GLLB-SC gives trigonal Al2GaN3 in P3m1 (-3% biaxial strain in the (0001) plane, other dimensions held) a calculated band gap of 4.73 eV. As measured, Al2GaN3 (alloy, P63mc) has a band gap of 4.87 eV (film, optical transmittance and reflectance).
SevenNet-0 (machine-learned potential) gives orthorhombic NbTiHf2N4 in Cmmm (+0.5% biaxial strain in the (001) plane) a volume of 11.2 Å³/atom.
GGA-PBEsol predicts that orthorhombic Ti2ZrWSi8 in Amm2 has a density of states within about 0.4 eV of the Fermi level of 0.403 states/eV per atom.
GGA-PBE predicts that tetragonal ZrHfPb2O6 in P4/mmm has a lattice constant a of 4.169 Å, a lattice constant c of 8.342 Å, a density of 8.932 g/cm³ and a mean distance to the nearest neighbour of 2.252 Å.
r²SCAN gives rock salt NdS (+2% biaxial strain in the (001) plane) (remark: doubtful: the cells may be in different spin or electronic states, so their differences needn't come from the stated change) a net moment of 1.81 μB/atom.
GGA-PBEsol predicts that tetragonal ZrOSe in I-4m2 (on the lattice of ZrOS) has a density of states within about 0.2 eV of the Fermi level of 0.081 states/eV per atom.
r²SCAN predicts that WTeO6 in P4mm has a calculated band gap of 1.21 eV.
r²SCAN predicts that hexagonal TiY3O6 in P-62m (+0.75% biaxial strain in the (0001) plane) has a lattice constant a of 6.880 Å, a lattice constant c of 4.213 Å, a density of 3.947 g/cm³, a mean distance to the nearest neighbour of 2.066 Å, a shortest distance from Ti to its first shell of neighbours of 1.896 Å and a longest distance from Ti to its first shell of neighbours of 2.106 Å.
TPSS predicts that tetragonal NbTaC2 in P4/mmm (-0.75% uniaxial strain along [110]) has a calculated band gap of 0.00 eV.
GGA-PBEsol predicts that orthorhombic Sn2CuIn in Pmma (on the lattice of AuCuSn2) has a mean distance to the nearest neighbour of 2.603 Å and a mean distance from the In site to its 8 nearest neighbours of 2.881 Å.
PET-OMat-S (machine-learned potential) gives trigonal PbCuNi2 in P3m1 (remark: without LO-TO splitting) a top optical phonon of 195 cm-1.
GGA-PBE gives AlCl3 in P321 an energy relative to the R-3c structure of 80.75 meV/atom.
LAK gives monoclinic Al2GaN2As in P2_1 (remark: doubtful: it includes the strain energy of another functional's geometry) an energy of formation of -0.80 eV/atom.
PET-MAD-S 1.6 (machine-learned potential) gives monoclinic GaAgB4C4 in P2/m a bulk modulus of 120 GPa.
GGA-PBEsol gives alpha-quartz-type CO2 (at 7.5 GPa) a mean electron mass of 1.06 m_e.
PBE+D3 gives a sheet of Bi2Te2Se (+0.75% biaxial strain in its plane) an electron affinity of 4.57 eV.